- SnS₂, two-dimensional crystal: PBE0@PBE CBM depth below vacuum 4.6 eV
- HfTi4N5 (I4/m), -1.6% uniaxial strain along [100]: PBE DOS within ~0.2 eV of EF 0.423 states/eV per atom, strain energy per atom 4.025 meV/atom, uniaxial stress (tension positive) -8.140 GPa
- MgMn (Pm-3m), on the lattice of LiMg: PBEsol (remark: without LO-TO splitting) ω_max(Γ) 215 cm⁻¹
- InGaCuO₄ (R3m): PBE+D3(BJ) total magnetic moment per atom 0.1 μ_B/atom
- TaW (R-3m): PW91 formation energy 0.3 eV/atom
- tetragonal BiOBr (P4/nmm), +0.75% uniaxial strain along [100]: r2SCAN+D3(BJ) electron band mass 0.37 m_0
- WMo₂Re₂S₁₀, two-dimensional crystal: PBE a-axis lattice constant 3.129 Å, b 28.32 Å, average nearest-neighbor distance 2.392 Å, vertical distance between the top and bottom atoms 3.230 Å, minimum first-shell coordination distance d_min of Re 2.357 Å, largest Re–ligand distance in the first coordination shell 2.476 Å
- wurtzite CdTe (P6₃mc): Stillinger-Weber (force field) (remark: without LO-TO splitting) ω_max(Γ) 204 cm⁻¹ [observed: CdTe (F-43m): highest zone-centre phonon 141 cm⁻¹ (Raman scattering)]
- Ba3ZrTi2O9 (Cmmm): MACE-MPA-0+D3(BJ) (machine-learned potential) formation energy -3.4 eV/atom
- NbW2Mo2 (Fmm2), +0.75% biaxial strain in the (001) plane: PBEsol DOS within ~0.2 eV of EF 0.481 states/eV per atom, strain energy per atom 2.242 meV/atom, average in-plane normal stress (+ tensile, − compressive) 3.271 GPa
- W₂MoO₉ (Cmmm), under uniaxial strain of +2% in the [010] direction, other dimensions fixed: PBEsol average nearest-neighbor distance 1.908 Å, minimum first-shell coordination distance d_min of O 1.901 Å, largest O–ligand distance in the first coordination shell 1.929 Å
- alpha-quartz SiO₂ (P3₂21), (0001)-plane biaxial strain: +1.6%: Vashishta (force field) strain energy per atom 1.479 meV/atom, average in-plane normal stress (+ tensile, − compressive) 1.151 GPa
- spinel Co₂TiO₄ (Fd3̄m): r²SCAN (remark: doubtful: it includes the strain energy of another functional's geometry) formation energy -2.1 eV/atom [observed: formation enthalpy -1447 kJ/mol (298 K)]
- trigonal Mg₃As₂: PET-MAD-S 1.6 (machine-learned potential) (remark: without LO-TO splitting) ω_max(Γ) 294 cm⁻¹
- VO₂ (I4/m): PBEsol DOS within ~0.4 eV of EF 0.474 states/eV per atom, DOS spin polarization near EF 83.95 %, maximum local spin moment 1.015 μB, energy difference ΔE with respect to the Pnma phase 15.40 meV/atom
- Li₂Ca₄ZnCd (R3̄m): PET-MAD-S 1.6 (machine-learned potential) formation energy -0.2 eV/atom
- SnSi₃CGe₃ (Cm): PET-MAD-S 1.6 (machine-learned potential) volume per atom 20 Å³ per atom
- Fe₆Co₅Ni (Pmmm): MEAM (force field) bulk modulus 210 GPa
- Mo₃Sb₇ (Im3̄m), uniaxial strain ε = +1% along [111]: PET-OMAD-S (machine-learned potential) strain energy per atom 1.128 meV/atom, uniaxial stress (tension positive) 1.665 GPa
- WSe₃ (P4/ncc): TPSS (remark: doubtful: it includes the strain energy of another functional's geometry) energy difference ΔE with respect to the P4̄21m phase -98.65 meV/atom
- YScAlInN₄ (Cm), uniaxial strain ε = +2.4% along [001]: rSCAN computed band gap Eg 1.9 eV
- Li₃VF₆ (P2₁/c): r²SCAN total magnetic moment per atom 0.2 μ_B/atom
- SnPtSe₄ (P2₁/m): rev-vdW-DF2 formation energy -0.4 eV/atom
- In₂AlSb₃ (I4̄m2): HSE06@PBE computed minimum direct band gap 0.872 eV
- Mg2Pb (Fm-3m), +1% uniaxial strain along [110]: PET-OMat-S (machine-learned potential) volume per atom 28 Å³ per atom [observed: unstrained Mg2Pb (Fm-3m): volume 26.38 Å³/atom (293 K, diffraction)]
- In₃PAsSb (Imm2): PET-OMAD-S+D3(BJ) (machine-learned potential) elastic Debye temperature θD 216.6 K
- HfSiGe₂ (R3m): LDA+SOC (remark: doubtful: it includes the strain energy of another functional's geometry) formation energy 0.3 eV/atom
- Cd3S2Se (P3m1): PBE density 4.884 g/cc, average nearest-neighbor distance 2.590 Å, a-axis lattice constant 4.253 Å, cell length c 20.85 Å, average distance from the Cd site to its 4 nearest neighbors 2.606 Å
- CeTe₃, two-dimensional crystal: r2SCAN+rVV10 maximum local spin moment 0.839 μB
- tetragonal MoO₂, 5 GPa, relaxed from P4̄21m: PET-OMat-S (machine-learned potential) enthalpy relative to the rutile phase 0.000 meV/atom
- CuPt-ordered InGaAs2 (R3m): HSE06 computed minimum direct band gap 0.236 eV [observed: Ga0.5In0.5As (alloy, F-43m): band gap 0.72 eV (polycrystal, 300 K, direct, n = 5e16 to 2.5e18 cm-3, photoconductivity)]
- Hf4CN3 (Pm-3m): rev-vdW-DF2 volume per atom 12 Å³ per atom